Computed values

ordered In0.5Ga0.5Se (space group P4/mmm, No. 123) by PW91 => elastic constant C33 81.98 GPa, elastic constant C44 19.49 GPa, Poisson's ratio ν_H in the Hill approximation 0.339, speed of sound (longitudinal, polycrystalline) 3.646 km/s, polycrystalline transverse sound velocity 1.799 km/s, Debye temperature derived from elastic moduli 207.8 K
GaP (space group R-3m, No. 166) by DFT (PBE) => elastic constant C33 164.8 GPa, elastic constant C44 41.40 GPa, Poisson's ratio ν_H in the Hill approximation 0.212, empirically predicted hardness H_V 7.091 GPa, speed of sound (longitudinal, polycrystalline) 5.738 km/s, polycrystalline transverse sound velocity 3.469 km/s; vs lab value: GaP (F-43m): Poisson's ratio = 0.244 (isotropic average of measured elastic constants), longitudinal speed of sound = 6.32 km/s (298 K), transverse speed of sound = 3.75 km/s; GaP (zincblende, F-43m): Knoop hardness = 964 kgf/mm², or 9.45 GPa
hexagonal diamond (C) by DFT (PBEsol) => elastic constant C33 1337 GPa, elastic constant C44 461.9 GPa
ordered Ba0.5Sr0.5F2 (space group P4/mmm, No. 123) by DFT-LDA => elastic constant C33 137.8 GPa, elastic constant C44 34.35 GPa, Poisson's ratio ν_H in the Hill approximation 0.325, speed of sound (longitudinal, polycrystalline) 5.161 km/s, polycrystalline transverse sound velocity 2.628 km/s, Debye temperature derived from elastic moduli 343.4 K